Na5AgGe2S7 (C2/c): theory against experiment

Volume. Calculations give 22.45 Å³/atom with DFT (r2SCAN). Experiment gives 22.52 Å³/atom (296 K, diffraction).